Simulation summary

According to r²SCAN, InAl4PAs4 in R3m has a lattice constant a of 4.044 Å and a lattice constant c of 49.63 Å.

At the r²SCAN level, an O atom occupying a S lattice site (O(S)) in AgSbS in Pnma (on 1 of 8 sublattice sites) shows a lattice constant a of 12.33 Å, a lattice constant b of 4.202 Å, a lattice constant c of 6.095 Å, a mean distance from the doped site to its 4 nearest neighbours of 2.265 Å and a change in volume per atom of -3.089 %.

At the r²SCAN level, RhRu3Y4 in P4/mmm shows a lattice constant a of 4.801 Å and a lattice constant c of 6.795 Å.

According to r²SCAN, Mg19AlPd8Cu4 in Cm has a lattice constant a of 11.20 Å, a lattice constant b of 8.816 Å and a lattice constant c of 10.86 Å.

At the PBEsol level, a slab cut parallel to the (100) plane of In8Zn (~10 Å thick ({110} of the parent cubic lattice)) shows a lattice constant a of 4.471 Å, a lattice constant b of 9.841 Å, a mean distance to the nearest neighbour of 3.051 Å and a height between the outermost atoms of 8.332 Å.

At the r²SCAN level, MnRb2Se2 in Ibam (remark: not the ground state) shows a lattice constant a of 7.304 Å, a lattice constant b of 13.80 Å and a lattice constant c of 6.657 Å. Experimentally, it has a = 7.352, b = 13.711, c = 6.574 Å (diffraction, on the paper's own axes).

According to r²SCAN, Ti2In2O7 in C2/m has a lattice constant a of 6.499 Å, a lattice constant b of 9.085 Å and a lattice constant c of 5.219 Å.

At the PBEsol level, a Cl atom occupying an O lattice site (Cl(O)) (5-fold site) in Cu2La2O5 in Cm (on 1 of 20 sublattice sites) shows a lattice constant a of 7.719 Å, a lattice constant b of 15.93 Å, a lattice constant c of 5.369 Å, a mean distance from the doped site to its nearest neighbour of 2.297 Å and a change in volume per atom of 2.982 %.

At the r²SCAN level, As substituting for Se in Pb4SSe2Te in Cmmm (1 in 8) shows a lattice constant a of 8.792 Å, a lattice constant b of 12.42 Å, a lattice constant c of 4.360 Å, a mean distance from the doped site to its 6 nearest neighbours of 3.008 Å and a change in volume per atom of -0.786 %.

At the r²SCAN level, ordered In0.5Sc0.5N in Pmc21 shows a lattice constant a of 3.555 Å, a lattice constant b of 6.128 Å and a lattice constant c of 5.514 Å.

At the r2SCAN+rVV10 level, Ge4MgSb15Te28 in P3m1 shows a lattice constant a of 8.496 Å and a lattice constant c of 24.00 Å.

According to rVV10, hafnium triselenide in P21/m has a lattice constant a of 5.475 Å, a lattice constant b of 3.775 Å and a lattice constant c of 9.519 Å. Experimentally, it has a = 5.379 Å (295 K, powder X-ray diffraction, on the paper's own axes).